DFT results

Within PBEsol, GeSi3O8 in Immm (+6.75% shear deformation between [010] and [100]) (remark: without LO-TO splitting) is found to have a highest zone-center phonon frequency of 911 cm-1.

Within MACE-MPA-0 (machine-learned potential), HfGe2SiO8 in C222 (remark: without LO-TO splitting) is found to have a highest zone-center phonon frequency of 839 cm-1.

Within SevenNet-l3i5 (machine-learned potential), Li5TaO5 in C2/m (remark: without LO-TO splitting) is found to have a highest zone-center phonon frequency of 717 cm-1.

tetragonal ZrO2 (+0.5% [110] uniaxial strain) was studied in PBE (remark: without LO-TO splitting), where its highest zone-center phonon frequency equals 616 cm-1. In experiments on unstrained ZrO2 (tetragonal, P42/nmc), the highest zone-centre phonon is 648 cm⁻¹ (powder, Raman spectroscopy).

Within rigid-ion Morse (force field), SnGeSi2O8 in P2/m (remark: without LO-TO splitting) is found to have a highest zone-center phonon frequency of 969 cm-1.

Within PBE, Tl2YAuCl6 in Fm-3m (remark: without LO-TO splitting) is found to have a highest zone-center phonon frequency of 291 cm-1.

AgI in Fm-3m was studied in PBE+D4 (remark: without LO-TO splitting), where its highest zone-center phonon frequency equals 74 cm-1. In the lab, AgI (P63mc) shows a highest zone-centre phonon of 112 cm⁻¹ (nanostructure, Raman scattering).

wurtzite GaN in P63mc (+1.2% biaxial strain in the (0001) plane) was studied in GFN1-xTB (tight binding) (remark: without LO-TO splitting), where its highest zone-center phonon frequency equals 457 cm-1. Experiment gives unstrained GaN (P63mc) a highest zone-centre phonon of 692 cm⁻¹ (300 K, inelastic x-ray scattering).